Simulation summary

Within DFT-PBE, ScTaP₂ (#194) is found to have an electronic DOS in a window of about ±0.2 eV centered on the Fermi energy of 0.129 states/eV per atom.

Within DFT (r2SCAN), hcp copper (remark: doubtful) is found to have an electronic DOS in a window of about ±0.2 eV centered on the Fermi energy of 0.301 states/eV per atom.

half-Heusler NiTiSb was studied in DFT-PBEsol, where its electronic DOS in a window of about ±0.2 eV centered on the Fermi energy equals 1.075 states/eV per atom, its average v_F equals 2.477 10⁵ m/s, its Drude plasma energy ħω_p averaged over directions equals 3.624 eV and its ⟨ρλ⟩ (orientational average) equals 10.75 10⁻¹⁶ Ω m².

tetragonal dimolybdenum nitride (uniaxial strain ∥ [100]: +1.5%, transverse dimensions constant) was studied in DFT-PBEsol, where its electronic DOS in a window of about ±0.2 eV centered on the Fermi energy equals 0.642 states/eV per atom, its ΔE vs. the undeformed cell equals 3.893 meV/atom and its uniaxial stress (tension positive) equals 8.838 GPa.

AuSbTe₂ (#156) was studied in DFT-PBE, where its electronic DOS in a window of about ±0.2 eV centered on the Fermi energy equals 0.329 states/eV per atom.

Experiment gives Co (cubic close-packed (fcc), nanocrystalline, Fm-3m) an ordered moment of 1.8 μB (film, 21.6 nm, for Co, 300 K, SQUID magnetometry). beta-cobalt metal was studied in WC, where its electronic DOS in a window of about ±0.2 eV centered on the Fermi energy equals 1.121 states/eV per atom, its average v_F equals 3.788 10⁵ m/s, its spin polarization P close to the Fermi level equals -69.36 % and its highest spin moment of any atom equals 1.608 μ_B.

Within DFT (LDA), ordered W₀.₅Mo₀.₅ (#166) is found to have an electronic DOS in a window of about ±0.2 eV centered on the Fermi energy of 0.783 states/eV per atom, an average v_F of 6.908 10⁵ m/s and a total energy with respect to the Cmm2 structure of 407.0 meV/atom.

Hf₂ZrCrN₄ (#25) was studied in DFT-PBEsol, where its electronic DOS in a window of about ±0.2 eV centered on the Fermi energy equals 0.414 states/eV per atom, its spin polarization P close to the Fermi level equals 15.49 % and its highest spin moment of any atom equals 2.311 μ_B.

NbTiO₄ (#123) (ε_[001] = +1.6%, uniaxial) was studied in WC, where its electronic DOS in a window of about ±0.2 eV centered on the Fermi energy equals 0.643 states/eV per atom, its spin polarization P close to the Fermi level equals 91.55 % and its highest spin moment of any atom equals 0.427 μ_B.

A freestanding sheet of LuNbSe₄ was studied in DFT-PBE, where its electronic DOS in a window of about ±0.2 eV centered on the Fermi energy equals 0.157 states/eV per atom.

Within DFT-PBEsol, TiNbC₂ (#123) (+4.5% equibiaxial strain in (001)) is found to have an electronic DOS in a window of about ±0.2 eV centered on the Fermi energy of 0.350 states/eV per atom, an average v_F of 6.117 10⁵ m/s, a ΔE vs. the undeformed cell of 78.99 meV/atom and an avg. in-plane stress (+ = tension) of 24.23 GPa.

Sn5C3 (R3m) (at 2 GPa) was studied in DFT-PBE, where its electronic DOS in a window of about ±0.2 eV centered on the Fermi energy equals 0.341 states/eV per atom.

NbPtS₄ (#10) was studied in GFN1-xTB (tight binding), where its electronic DOS in a window of about ±0.2 eV centered on the Fermi energy equals 0.897 states/eV per atom.

Ag5CuGe2 (Pm) was studied in DFT-PBEsol (remark: doubtful: the k-mesh, or the interpolation on it, may be too coarse), where its electronic DOS in a window of about ±0.2 eV centered on the Fermi energy equals 0.263 states/eV per atom.

Within TPSS, molybdenum (Mo) (#225) is found to have an electronic DOS in a window of about ±0.2 eV centered on the Fermi energy of 1.267 states/eV per atom and an average v_F of 5.435 10⁵ m/s.

Within SCAN, Cu₃Se₂ (#35) (under biaxial strain of -3.6% in the (001) plane, other dimensions fixed) is found to have an electronic DOS in a window of about ±0.2 eV centered on the Fermi energy of 0.769 states/eV per atom.

Within DFT (LDA), Ga₃N₂As (#156) (+1% equibiaxial strain in (0001)) is found to have an electronic DOS in a window of about ±0.2 eV centered on the Fermi energy of 0.102 states/eV per atom.

FeNi (R-3m) was studied in DFT-PBEsol (remark: doubtful), where its electronic DOS in a window of about ±0.2 eV centered on the Fermi energy equals 0.851 states/eV per atom.

In the lab, MnTe (F-43m) shows a Young's modulus of 34 GPa (film, nanoindentation on the). rock-salt manganese monotelluride was studied in DFT-PBE (remark: not the ground state), where its electronic DOS in a window of about ±0.2 eV centered on the Fermi energy equals 0.664 states/eV per atom, its average v_F equals 5.131 10⁵ m/s, its spin polarization P close to the Fermi level equals -22.53 %, its polycrystalline shear modulus in the Voigt-Reuss-Hill approximation equals 28.84 GPa, its Young's modulus (Voigt–Reuss–Hill average) equals 70.81 GPa and its single-crystal elastic constant C11 equals 99.50 GPa.

ordered Ta₀.₄Nb₀.₆N (#166) was studied in DFT (r2SCAN), where its electronic DOS in a window of about ±0.2 eV centered on the Fermi energy equals 0.454 states/eV per atom.

Within DFT-PBE, ZnGeNAs (#156) (pressure: 7.5 GPa) is found to have an electronic DOS in a window of about ±0.2 eV centered on the Fermi energy of 0.498 states/eV per atom.

Within DFT (LDA), Cr2AlBi (P21) (+2% biaxial strain in the (001) plane) is found to have an electronic DOS in a window of about ±0.2 eV centered on the Fermi energy of 1.082 states/eV per atom, a spin polarization P close to the Fermi level of 33.73 %, a highest spin moment of any atom of 1.044 μ_B, a ΔE vs. the undeformed cell of 6.529 meV/atom and an avg. in-plane stress (+ = tension) of 3.380 GPa.

Within PBE+D2, Co₃Pd₂Ni₃ (#6) is found to have an electronic DOS in a window of about ±0.2 eV centered on the Fermi energy of 1.254 states/eV per atom, a spin polarization P close to the Fermi level of -76.29 % and a highest spin moment of any atom of 1.940 μ_B.

Sn2CGe (P3m1) (-1% uniaxial strain along [0001]) was studied in DFT-PBEsol, where its electronic DOS in a window of about ±0.2 eV centered on the Fermi energy equals 0.216 states/eV per atom and its average v_F equals 3.798 10⁵ m/s.